Calculated properties

compound	space group	case	method	remark	result	expt.
MgHgTe2	P4/mmm	-	MACE-MPA-0 (machine-learned potential)	-	lowest ω$_{opt}$(Γ) (< 0 if imaginary) 33.49 cm-1	-
cubic RbPbI$_{3}$	Pm-3m, no. 221	-	HSE06@PBE	-	computed electronic band gap 1.5 eV	-
rhombohedral Ti$_{2}$O$_{3}$	R-3c, no. 167	on the lattice of Fe2O3	PBEsol	doubtful	density of electronic states g(E) within roughly 0.2 eV on either side of the Fermi level 0.322 states/eV per atom	-
monoclinic B$_{3}$N$_{2}$As	Cm, no. 8	-	rev-vdW-DF2	-	computed direct band gap 1.367 eV	-
B20 CoGe	-	-	PBE	-	lowest ω$_{opt}$(Γ) (< 0 if imaginary) 133.7 cm-1	-
trigonal Si$_{3}$CGe$_{2}$	P3m1, no. 156	+0.75% biaxial strain in the (0001) plane	PBEsol	-	strain component in the direction normal to (0001) -0.294 %	-
WZ InP	-	-	GW (G₀W₀@PBE)	-	computed electronic band gap 1.0 eV	InP (P63mc): band gap = 1.42 eV (nanostructure, 300 K, photoluminescence)
GeSi2C2Sn	Cm	+1.5% uniaxial strain along [010]	PET-OMAD-S (machine-learned potential)	-	cell volume per atom 15 Å3/atom	-
anatase TiO$_{2}$	-	started as C2/c	PBEsol	-	heat of formation -3.2 eV per atom	formation enthalpy = -939.7 kJ/mol (anatase, 298 K)
hexagonal ordered GaSe$_{0.75}$S$_{0.25}$	P-6m2, no. 187	-	PBE+D3(BJ)	doubtful	volumetric mass density 4.814 g cm⁻³; lattice parameter c 31.41 Å	-
Al6N5P	Cm	-2% biaxial strain in the (001) plane	PBE	-	a 11.74 Å; unit cell dimension b 3.175 Å; lattice parameter c 7.788 Å; volumetric mass density 3.102 g cm⁻³; nearest-neighbor distance averaged over all atoms 1.929 Å; min. P–1NN distance 2.179 Å	-
tetragonal Ba$_{2}$TiSnO$_{6}$	P4/mmm, no. 123	-	PBE	-	heat of formation -2.6 eV per atom	-
monoclinic Ba$_{2}$Sc$_{4}$HfZrO$_{12}$	Pm, no. 6	-	PBEsol	-	computed electronic band gap 3.3 eV	-
monoclinic AlB$_{2}$N$_{2}$P	Cm, no. 8	-1.5% uniaxial strain along [001], other dimensions held	PBE+D3(BJ)	doubtful: the result may have an error that comes from the set-up or the analysis	d$_{max}$ from Al to its first coordination shell 1.861 Å	-
Zr3V2MnB6	Immm	-	PBE	-	magnetic moment 0.0 μ_B/atom	-
rhombohedral Hg$_{2}$AsI	R3m, no. 160	-	PBEsol	-	density of electronic states g(E) within roughly 0.2 eV on either side of the Fermi level 0.091 states/eV per atom	-
TaTiN2	Cm	-	PBEsol	-	heat of formation -1.1 eV per atom	-
rhombohedral GeBi$_{2}$Te$_{4}$	R-3m, no. 166	-1% biaxial strain in the (0001) plane	rev-vdW-DF2	-	a 4.315 Å; lattice parameter c 41.90 Å; volumetric mass density 7.381 g cm⁻³; nearest-neighbor distance averaged over all atoms 3.038 Å; min. Bi–1NN distance 3.066 Å; d$_{max}$ from Bi to its first coordination shell 3.265 Å	unstrained GeBi2Te4 (trigonal, R-3m): a = 4.323 Å, density = 7.512 g/cm³ (X-ray density)
orthorhombic LiSb$_{2}$	Cmcm, no. 63	+0.75% biaxial strain in the (100) plane	PET-OMat-S (machine-learned potential)	-	cell volume per atom 25 Å3/atom	-
perovskite MgCNi$_{3}$	-	-	PBE	-	cell volume per atom 11 Å3/atom	-
hexagonal AlN	P6$_{3}$/mmc, no. 194	at 1.5 GPa	HSE06@PBE	-	computed electronic band gap 3.0 eV	AlN (P63mc) at ambient pressure: band gap = 6.0 eV (direct)
orthorhombic tridymite (SiO$_{2}$)	C222$_{1}$, no. 20	+2% uniaxial strain along [010]	PBE	-	d$_{max}$ from Si to its first coordination shell 1.627 Å; average lateral strain -0.413 %	-
orthorhombic SnAsGe$_{2}$	Pmm2, no. 25	-	r2SCAN	doubtful: it includes the strain energy of another functional's geometry	heat of formation 0.3 eV per atom	-
AgMnO2	Cmcm	+2% biaxial strain in the (001) plane	PBEsol	-	cell volume per atom 13 Å3/atom	-